Calculated properties

- TaMoN₂ [P-3m1]: SevenNet-l3i5 (machine-learned potential) modulus of rigidity (Hill average) 78.89 GPa, Young's modulus (Voigt–Reuss–Hill average) 213.1 GPa, elastic tensor component C11 380.6 GPa, elastic tensor component C12 231.5 GPa, elastic tensor component C13 111.3 GPa, elastic tensor component C33 468.9 GPa
- zinc-blende CdSe [F-43m]: r²SCAN+D3(BJ) modulus of rigidity (Hill average) 14.94 GPa, Young's modulus (Voigt–Reuss–Hill average) 41.05 GPa, elastic tensor component C11 65.18 GPa, elastic tensor component C12 48.85 GPa, elastic tensor component C44 22.36 GPa, Poisson's ratio (Voigt–Reuss–Hill average) 0.374 [experiment: CdSe (F-43m): Young's modulus = 53 GPa (film, on GaSb (211)B substrate, nanoindentation); CdSe (P63mc): shear modulus = 15.29 GPa (polycrystal, 295 K, from pulse-echo speeds of sound), Poisson's ratio = 0.37]
- Al₅GaAs₄Sb₂ [P1]: PET-OMat-S+D3(BJ) (machine-learned potential) modulus of rigidity (Hill average) 35.55 GPa, Young's modulus (Voigt–Reuss–Hill average) 90.28 GPa, highest zone-center phonon frequency of the computed cell 358.4 cm-1, ΔE_mix vs. Imm2 Ga₃As₂Sb and Imm2 Al₃As₂Sb 2.776 meV per atom
- CsKGeF₆ [P3m1]: PET-MAD-S 1.6+D3(BJ) (machine-learned potential) modulus of rigidity (Hill average) 12.75 GPa, Young's modulus (Voigt–Reuss–Hill average) 31.04 GPa, highest zone-center phonon frequency of the computed cell 595.2 cm-1, Poisson's ratio (Voigt–Reuss–Hill average) 0.217, isotropic aggregate VP 2.949 km s⁻¹, aggregate shear-wave velocity VS 1.773 km s⁻¹
- AuCuSn₂ [Imm2]: MACE-MPA-0 (machine-learned potential) modulus of rigidity (Hill average) 18.80 GPa, Young's modulus (Voigt–Reuss–Hill average) 51.84 GPa
- AlGa2BP4 [P-42m]: GGA-PBEsol modulus of rigidity (Hill average) 62.06 GPa, Young's modulus (Voigt–Reuss–Hill average) 154.1 GPa, ΔE_mix vs. P-43m AlGa₃P₄ and P-43m AlB₃P₄ 53.26 meV per atom
- Cd5SSe2Te2 [R3m]: Stillinger-Weber (force field) modulus of rigidity (Hill average) 26.03 GPa, Young's modulus (Voigt–Reuss–Hill average) 66.30 GPa, elastic tensor component C11 83.48 GPa, elastic tensor component C12 31.04 GPa, elastic tensor component C13 29.46 GPa, elastic tensor component C33 92.31 GPa
- TiNi₅BSi₂ [Amm2]: MACE-MPA-0 (machine-learned potential) modulus of rigidity (Hill average) 60.06 GPa, Young's modulus (Voigt–Reuss–Hill average) 162.8 GPa, highest zone-center phonon frequency of the computed cell 520.1 cm-1, Poisson's ratio (Voigt–Reuss–Hill average) 0.355, isotropic aggregate VP 6.227 km s⁻¹, aggregate shear-wave velocity VS 2.950 km s⁻¹
- In₃Al₂P₂As₃ [R3m]: SevenNet-l3i5+D3(BJ) (machine-learned potential) modulus of rigidity (Hill average) 29.80 GPa, Young's modulus (Voigt–Reuss–Hill average) 77.27 GPa, elastic tensor component C11 108.0 GPa, elastic tensor component C12 42.10 GPa, elastic tensor component C13 39.01 GPa, elastic tensor component C33 113.6 GPa
- cubic ZrOS: MACE-MPA-0 (machine-learned potential) modulus of rigidity (Hill average) 51.79 GPa, Young's modulus (Voigt–Reuss–Hill average) 138.3 GPa, elastic tensor component C11 204.1 GPa, elastic tensor component C12 108.3 GPa, elastic tensor component C44 54.57 GPa, Poisson's ratio (Voigt–Reuss–Hill average) 0.336
- Ge₂N₂O [Cmc2₁]: SevenNet-0 (machine-learned potential) modulus of rigidity (Hill average) 52.90 GPa, Young's modulus (Voigt–Reuss–Hill average) 127.2 GPa, Poisson's ratio (Voigt–Reuss–Hill average) 0.203, isotropic aggregate VP 5.681 km s⁻¹, aggregate shear-wave velocity VS 3.470 km s⁻¹, elastic Debye temperature θD 469.9 K
- Pb₄SeS₃ [Pm-3m]: GGA-PBE modulus of rigidity (Hill average) 28.75 GPa, Young's modulus (Voigt–Reuss–Hill average) 72.57 GPa, ΔE_mix vs. Fm-3m PbS and Fm-3m PbSe 10.02 meV per atom, Poisson's ratio (Voigt–Reuss–Hill average) 0.262, isotropic aggregate VP 3.457 km s⁻¹, aggregate shear-wave velocity VS 1.963 km s⁻¹
- In₂GaAlSe₄S₂ [P1]: PET-OMat-S (machine-learned potential) modulus of rigidity (Hill average) 18.62 GPa, Young's modulus (Voigt–Reuss–Hill average) 50.83 GPa, highest zone-center phonon frequency of the computed cell 322.0 cm-1, ΔE_mix vs. R3 In₂GaAlSe₆ and R3 In₂GaAlS₆ 7.267 meV per atom, Poisson's ratio (Voigt–Reuss–Hill average) 0.365, isotropic aggregate VP 4.137 km s⁻¹
- BaSrTiZrO₆ [Pmmm]: rigid-ion Morse (force field) modulus of rigidity (Hill average) 95.28 GPa, Young's modulus (Voigt–Reuss–Hill average) 241.3 GPa, highest zone-center phonon frequency of the computed cell 900.9 cm-1
- PdPt3 [Pm-3m]: GGA-PBE modulus of rigidity (Hill average) 59.63 GPa, Young's modulus (Voigt–Reuss–Hill average) 164.7 GPa, highest zone-center phonon frequency of the computed cell 196.4 cm-1, mixing energy relative to Pt and Pd in the Fm-3m structure -26.03 meV per atom, Poisson's ratio (Voigt–Reuss–Hill average) 0.381, isotropic aggregate VP 4.085 km s⁻¹
- ScAl₃N₄ [Pm-3m]: MACE-MPA-0 (machine-learned potential) modulus of rigidity (Hill average) 150.5 GPa, Young's modulus (Voigt–Reuss–Hill average) 368.2 GPa, ΔE_mix vs. Fm-3m ScN and Fm-3m AlN 188.0 meV per atom, Poisson's ratio (Voigt–Reuss–Hill average) 0.224, isotropic aggregate VP 10.29 km s⁻¹, aggregate shear-wave velocity VS 6.137 km s⁻¹